First-principles data

When Bi$_{4}$Hf$_{5}$ (I4/m) is calculated with r2SCAN, the volume is 26.2 Å³ per atom.
When As4Te3 (R-3m) is calculated with HSE12s, the volume is 26.0 Å³ per atom.
When Sr2CoGe (R3m) (-2% uniaxial strain along [0001]) is calculated with HSE06, the volume is 30.2 Å³ per atom.
When SrNiCoSn2 (P4/nmm) (-0.5% biaxial strain in the (001) plane) is calculated with PBEsol, the volume is 20.1 Å³ per atom.
When tetragonal CsO$_{2}$ is calculated with PET-OMat-S (machine-learned potential), the volume is 24.7 Å³ per atom. Measurements on CsO2 (I4/mmm) find a volume of 24.55 Å³/atom (diffraction).
When gamma-Fe (-1.5% strain applied along the [110] axis) is calculated with MACE-MPA-0 (machine-learned potential), the volume is 10.2 Å³ per atom. When unstrained Fe (Fm-3m) is measured, the volume is 11.89 Å³/atom (diffraction).
We ran vdW-DF2 on CoPuC$_{2}$ (Amm2) (biaxially strained by +1.5% in the (001) plane) and found that its volume is 13.7 Å³ per atom.
When YSc2Pd3 (P4/mmm) (-0.8% biaxial strain in the (001) plane) is calculated with PBEsol, the volume is 18.3 Å³ per atom.
We ran SCAN+rVV10 on AgNiF$_{4}$ (Cmmm) (remark: doubtful: the cells may be in different spin or electronic states, so their differences needn't come from the stated change) and found that its volume is 12.5 Å³ per atom.
When BiSnCu (R-3m) (at a pressure of 6 GPa) is calculated with SevenNet-l3i5 (machine-learned potential), the volume is 23.0 Å³ per atom.
When UCs$_{2}$O$_{2}$Cl$_{4}$ (C2/m) is calculated with r2SCAN+D4, the volume is 29.1 Å³ per atom. In experiments on it, the volume is 29.24 Å³/atom (diffraction).
We ran PBEsol on CuYGeS$_{3}$ (P2$_{1}$/m) and found that its volume is 20.0 Å³ per atom.
We ran SevenNet-l3i5 (machine-learned potential) on Fe7Co2 (P-3m1) and found that its volume is 11.7 Å³ per atom.
We ran PBEsol on AgCsS$_{3}$ (C2/c) (biaxially strained by +1% in the (001) plane) and found that its volume is 27.1 Å³ per atom.
When C$_{16}$H$_{11}$BrO (P2$_{1}$/c) (at a pressure of 1 GPa) is calculated with HSE06+D3, the volume is 9.8 Å³ per atom. When C16H11BrO (P21/c) at ambient pressure is measured, the volume is 10.64 Å³/atom (153 K, diffraction).
We ran PBEsol on rock-salt ScSe (Fm-3m) and found that its volume is 19.7 Å³ per atom. Experiment gives it a volume of 20.09 Å³/atom (diffraction).
We ran PBEsol on Ca2HfTiO6 (I4/m) and found that its volume is 11.9 Å³ per atom.
We ran r2SCAN on NiNbSi$_{3}$ (Cmmm) (+0.8% strain applied along the [001] axis) and found that its volume is 14.3 Å³ per atom.
We ran r2SCAN on AgLaSeSO$_{8}$ (P3m1) (biaxially strained by +2.4% in the (0001) plane) and found that its volume is 16.1 Å³ per atom.
We ran sX-LDA on metacinnabar (HgS) and found that its volume is 25.5 Å³ per atom. When it is measured, the volume is 25.05 Å³/atom (diffraction).
We ran LDA on Sr4PbTe5 (I4/mmm) and found that its volume is 34.5 Å³ per atom.
We ran PET-OMat-S (machine-learned potential) on NiCu$_{5}$Cr$_{2}$ (I4/mmm) and found that its volume is 12.5 Å³ per atom.
When TaLu$_{2}$LaO$_{7}$ (Cmcm) (biaxially strained by -0.75% in the (001) plane) is calculated with SevenNet-0+D3(BJ) (machine-learned potential), the volume is 13.1 Å³ per atom.
We ran PBEsol on IrCo2PdGa4 (C2) and found that its volume is 12.9 Å³ per atom.